At the PBEsol+D3(BJ) level, the (11-20) surface of Al2PAs (R3m) (5.9 Å film) shows an ionization potential of 5.4 eV.

At the rVV10 level, a sheet of InGaSSe (P63mc, hexagonal) (2 layers) (remark: doubtful) shows an ionization potential of 6.0 eV.

According to GGA-PBEsol, the (100) surface plane of beta-NaFeO2-type MgSiN2 (10.6 Å film) has an ionization potential of 4.8 eV.

According to HSE06@PBE, the (11-20) surface plane of LaYO3 (P-3m1, trigonal) (7.5 Å film) has an ionization potential of 5.2 eV.

According to GGA-PBEsol, a (101) film of LiMgN (about 12 Å thick) has an ionization potential of 3.3 eV.

At the GGA-PBE level, the (11-20) surface plane of PbFCl (P63/mmc, hexagonal) (8.5 Å film) shows an ionization potential of 6.8 eV.

According to PBE0@PBE, a sheet of CdI2-type HfS2 (1 layer) has an ionization potential of 7.2 eV.

At the r²SCAN level, the (010) surface of monoclinic KO3Cl (P21/m) (5.6 Å film) shows an ionization potential of 7.2 eV.

According to WC, a sheet of MoTe2 has an ionization potential of 4.9 eV.

In the lab, GaS (P63/mmc) shows an ionisation energy of 6.5 eV (ultraviolet photoemission in ultrahigh vacuum). According to PBE+D3(BJ), a sheet of beta-GaS (3 layers) has an ionization potential of 5.8 eV.

According to r²SCAN+rVV10, a sheet of Sb4Se3Te3 (Cm) (2 layers) (remark: doubtful) has an ionization potential of 4.8 eV.

According to HSE06@PBE, the (010) surface plane of Ga2AlN3 (Imm2, orthorhombic) (14.2 Å film) has an ionization potential of 6.8 eV.